orthorhombic ScZr2Ti3CuTe2 (space group Amm2) by r²SCAN+rVV10 -> bulk modulus B0 117 GPa
trigonal Mg6Cr2S9 (magnesium chromium sulfide) (space group P-31m) by r2SCAN -> bulk modulus B0 76 GPa
triclinic K2Cu3(SeO3)4 (space group P-1) by r²SCAN+U -> bulk modulus B0 54 GPa
RbCu3O2 (space group P-3m1) by r2SCAN -> bulk modulus B0 21 GPa
orthorhombic K4AuI3 (potassium gold iodide) (space group Cmmm) by r²SCAN+rVV10 -> bulk modulus B0 14 GPa
tetradymite-type Sb2Te2Se by r²SCAN+rVV10 -> bulk modulus B0 31 GPa [experiment: bulk modulus = 44 GPa (powder, high-pressure X-ray diffraction)]
tetragonal ordered Hg0.5Cd0.25Zn0.25Se (space group P-42m) by r²SCAN+rVV10 -> bulk modulus B0 57 GPa
trigonal KZr11N12 (potassium zirconium nitride) (space group P-3m1) by r2SCAN -> bulk modulus B0 214 GPa
monoclinic LuCuZnAs2 (lutetium copper zinc arsenide) (space group P2/m) by r2SCAN -> bulk modulus B0 91 GPa
tetragonal Cu2ZnBeTe4 (copper zinc beryllium telluride) (space group I-42m) by r²SCAN+rVV10 -> bulk modulus B0 60 GPa
tetragonal CsZnAl2As3 (cesium zinc aluminum arsenide) (space group P4_2/mmc) by r2SCAN -> bulk modulus B0 55 GPa
MgZnTi2O6 (space group R3) by r2SCAN -> bulk modulus B0 186 GPa
cubic Ce3Be3Cr2O12 (cerium beryllium chromium oxide) (space group Ia-3d) by r²SCAN+U -> bulk modulus B0 193 GPa
orthorhombic CaB2C14 (space group Fmm2) by r2SCAN -> bulk modulus B0 111 GPa
tetragonal Na3PdH5 (sodium palladium hydride) (space group P4/mbm) by r²SCAN+rVV10 -> bulk modulus B0 30 GPa
monoclinic KInP (potassium indium phosphide) (space group C2/m) by r²SCAN+rVV10 -> bulk modulus B0 32 GPa